DFT results

SnPbAg<sub>2</sub>O<sub>4</sub> [#187], at p = 6 GPa by r2SCAN → lattice constant a 3.864 Å, lattice constant c 9.798 Å, density 7.939 g/cm³, mean distance to the nearest neighbour 2.134 Å, shortest distance from Sn to its first shell of neighbours 1.936 Å, longest distance from Sn to its first shell of neighbours 1.936 Å
Y<sub>5</sub>LaSb<sub>6</sub> [#12], +4.5% [100]/[010] shear strain by HSE06 → density of states within about 0.4 eV of the Fermi level 0.102 states/eV per atom
PbSn4MgSe6 [P2/m] by optB88-vdW → volume 28 Å³/atom
AgYO<sub>3</sub> [#167] by MACE-MPA-0 (machine-learned potential) (remark: without LO-TO splitting) → highest zone-center phonon 528 cm-1
PtCo<sub>8</sub> [#139] by MEAM (force field) → elastic constant C44 99.58 GPa, Poisson's ratio (Hill average) 0.322, longitudinal speed of sound in a polycrystal 5.434 km/s, transverse speed of sound in a polycrystal 2.784 km/s, elastic Debye temperature 408.9 K
Cu<sub>2</sub>CdO<sub>3</sub> [#59] by MS0 (remark: doubtful: it includes the strain energy of another functional's geometry) → formation energy -0.8 eV/atom
thiourea (CH<sub>4</sub>N<sub>2</sub>S) [#62] by r2SCAN+D3(BJ) (remark: doubtful) → hole mass (harmonic mean over directions) 1.248 m_e
Sr<sub>2</sub>NI [#166] by PET-OMat-S (machine-learned potential) → shear modulus (Hill average) 24.29 GPa, Young's modulus (Hill average) 60.67 GPa, elastic constant C11 81.06 GPa, elastic constant C12 25.96 GPa, elastic constant C13 18.95 GPa, elastic constant C33 73.43 GPa
face-centered cubic Pd, (111)-plane biaxial strain: +1.5%, cell clamped out of plane by vdW-DF3-opt1 → density of states within about 0.2 eV of the Fermi level 2.364 states/eV per atom, mean Fermi velocity 2.762 10⁵ m/s
GaW<sub>3</sub>C<sub>2</sub> [#194] by PET-OMAD-S (machine-learned potential) → lowest optical phonon at the zone centre (negative if imaginary) 44.33 cm⁻¹
C14H4Cl6N4 [P-1] by PET-MAD-S 1.6+D3(BJ) (machine-learned potential) → lowest optical phonon at the zone centre (negative if imaginary) 44.54 cm⁻¹
C<sub>6</sub>H<sub>4</sub>N<sub>2</sub>S<sub>4</sub> [#14] by rVV10 → volume 13 Å³/atom [measured: volume 14.06 Å³/atom (291 K, diffraction)]
LiPdV<sub>2</sub> [#123] by LDA → density of states within about 0.2 eV of the Fermi level 0.999 states/eV per atom
MoC [#194] by PBEsol → density of states within about 0.2 eV of the Fermi level 0.337 states/eV per atom, mean Fermi velocity 3.573 10⁵ m/s, shear modulus (Hill average) 87.16 GPa, Young's modulus (Hill average) 237.7 GPa, energy relative to the WC type structure 239.9 meV/atom, Poisson's ratio (Hill average) 0.363 [measured: MoC (phase not stated): Poisson's ratio 0.2038 (298 K, sample density 7.60 g/cm3, not fully dense)]
C<sub>2</sub>N<sub>2</sub>Se [#64], at p = 2 GPa by rVV10 (remark: without LO-TO splitting) → highest zone-center phonon 2194 cm-1
FeMoHf [#74] by SevenNet-0 (machine-learned potential) → formation energy -0.3 eV/atom